Within DFT-PBEsol, face-centered cubic Mg is found to have a volume of 22.6 Å³ per atom. In experiments on Mg (P63/mmc), the volume is 23.24 Å³/atom (diffraction).
Within DFT-PBEsol, rhombohedral CaO$_6$SrTi$_2$ (space group #160) is found to have a volume of 11.7 Å³ per atom.
Within PET-MAD-S 1.6 (machine-learned potential), NaCl-type SSn is found to have a volume of 24.7 Å³ per atom. When it is measured, the volume is 24.39 Å³/atom (diffraction).
monoclinic O$_8$TiVW$_2$ (space group #8) was studied in MACE-MPA-0 (machine-learned potential), where its volume equals 12.9 Å³ per atom.
Within PET-OMAD-S (machine-learned potential), trigonal C$_3$HfTaV (space group #156) is found to have a volume of 10.6 Å³ per atom.
Within DFT-PBEsol, β-N$_4$Si$_3$ (+1% uniaxial strain along [0001]) is found to have a volume of 10.6 Å³ per atom. When unstrained N4Si3 (P63/m) is measured, the volume is 10.40 Å³/atom (295 K, diffraction).
Within r2SCAN+D3(BJ), orthorhombic AlB$_6$N$_7$ (space group #42) is found to have a volume of 9.4 Å³ per atom.
CoNiSi4 (space group P4/mmm) (-0.75% uniaxial strain along [100]) was studied in DFT-PBE, where its volume equals 13.0 Å³ per atom.
triclinic CSi$_7$Sn$_2$ (space group #1) (-1.2% biaxial strain in the (001) plane) was studied in DFT-r2SCAN, where its volume equals 19.8 Å³ per atom.
Within DFT (LDA), zincblende SZn (space group #216) (-0.5% biaxial strain in the (111) plane) is found to have a volume of 18.4 Å³ per atom. In the lab, unstrained SZn (F-43m) shows a volume of 19.84 Å³/atom (diffraction).
orthorhombic AuFeNiPt (space group #47) was studied in DFT-PBE (remark: not the ground state), where its volume equals 14.3 Å³ per atom.
tetragonal Eu$_2$Nb$_3$O$_{10}$Rb (space group #123) was studied in PBE+U, where its volume equals 15.4 Å³ per atom.